First-principles data

Q: What does r²SCAN give for CsRb3Na2P2 [P3m1, #156]?
A: The density is 2.934 g/cm³, the mean distance to the nearest neighbour is 3.312 Å, the lattice constant a is 5.295 Å, the lattice constant c is 11.59 Å, the mean distance from Rb to its 11 nearest neighbours is 3.631 Å and the mean distance from Cs to its 11 nearest neighbours is 3.729 Å.

Task: estimate the r²SCAN result for NbMoAl6 [P4/mmm, #123].
Answer: formation energy -0.40 eV/atom

Task: estimate the r²SCAN result for LiH [R3m, #160] ((0001) in-plane biaxial strain of -3%).
Answer: volume 7.7 Å³/atom
In the lab, unstrained LiH (Fm-3m) shows a volume of 8.16 Å³/atom (diffraction).

Q: What does SCAN give for Sc6InAlN8 [R3m, #160] (remark: doubtful: it includes the strain energy of another functional's geometry)?
A: The formation energy is -1.80 eV/atom.

Task: estimate the LDA result for Sn2Bi2STe4 [R3m, #160] (remark: doubtful: the gap is so narrow that the bands may be inverted).
Answer: mean electron effective mass 0.19 m_e

Task: estimate the HSE06 result for GaAl5P6 [P-4m2, #115] (at 1 GPa).
Answer: computed smallest direct gap 2.264 eV

Q: What does HSE06 give for ScGe2 [Cmcm, #63] (+2% biaxial (001) strain at constant perpendicular cell length)?
A: The lowest optical phonon at the zone centre (negative if imaginary) is 79.46 cm⁻¹.

Q: What does r²SCAN give for AlBN2 [P-4m2, #115] (at 7.5 GPa)?
A: The volume is 7.8 Å³/atom.

Task: estimate the WC result for CaO2 [C2/c, #15] (under uniaxial strain of +3% in the [010] direction, other dimensions fixed).
Answer: energy relative to the unstrained cell 5.419 meV/atom and uniaxial stress, positive in tension 4.754 GPa

Task: estimate the PET-OMat-S (machine-learned potential) result for TiTaW2 [F-43m, #216].
Answer: formation energy -0.03 eV/atom

Task: estimate the GGA-PBEsol result for La2NbVO8 [I-4m2].
Answer: bulk modulus 117 GPa

Task: estimate the r²SCAN result for TiMoP2 [P-3m1].
Answer: density 5.781 g/cm³, mean distance to the nearest neighbour 2.474 Å, lattice constant a 3.248 Å, lattice constant c 6.471 Å and mean distance from the Mo site to its 6 nearest neighbours 2.472 Å

Task: estimate the PBEsol+D3 result for Li2Se [Fdd2, #43].
Answer: volume 16.4 Å³/atom
As measured, Li2Se (Fm-3m) has a volume of 18.05 Å³/atom (diffraction).

Q: What does GGA-PBEsol give for Au2CuSn [R3m] (-1.5% biaxial strain in the (10-10) plane) (remark: without LO-TO splitting)?
A: The highest zone-center phonon frequency is 191 cm-1.

Task: estimate the HSE06 result for AlGa3N3Sb [Cm, #8].
Answer: density of states within about 0.2 eV of the Fermi level 0.145 states/eV per atom

Task: estimate the r2SCAN+SOC result for HfTi3Zn2 [P4mm].
Answer: volume 16.9 Å³/atom

Q: What does DD-r2SCANH give for HgZn2Te3 [Imm2, #44]?
A: The computed smallest direct gap is 1.407 eV.

Q: What does r2SCAN+rVV10 give for TaNbCo2Si2 [P-4m2, #115] ((001) in-plane biaxial strain of -0.75%)?
A: The energy relative to the unstrained cell is 2.208 meV/atom and the mean in-plane stress, positive in tension is -3.222 GPa.

Q: What does PET-OMat-S (machine-learned potential) give for Al2B4As3PSb2 [Cm, #8]?
A: The shear modulus (Hill average) is 62.48 GPa, the Young's modulus (Hill average) is 152.2 GPa, the highest zone-centre vibration of the computed cell is 664.0 cm⁻¹, the energy of mixing from AlB2P2Sb and AlB2As2Sb in the P3m1 structure is -23.93 meV/atom, the Poisson's ratio (Hill average) is 0.218 and the Vickers hardness (empirical estimate) is 9.435 GPa.

Q: What does GGA-PBEsol give for Na2CdF6 [Fm-3m]?
A: The formation energy is -1.74 eV/atom.

Q: What does r2SCAN+D3(BJ) give for Li4HgN2 [R-3m]?
A: The formation energy is -0.37 eV/atom.

Task: estimate the LDA result for CoPdAg2In [P3m1, #156] ((0001) in-plane biaxial strain of +0.8%).
Answer: net magnetic moment 0.35 μB/atom

Q: What does HSE06 give for Cs4Ca2Te3S [Cm, #8]?
A: The computed band gap is 2.97 eV.

Q: What does PBEsol+DMFT give for MnPtNi2 [I-4m2, #119]?
A: The largest lasting moment of a d shell in the paramagnet is 3.627 μB and the largest instantaneous moment of a d shell is 3.780 μB.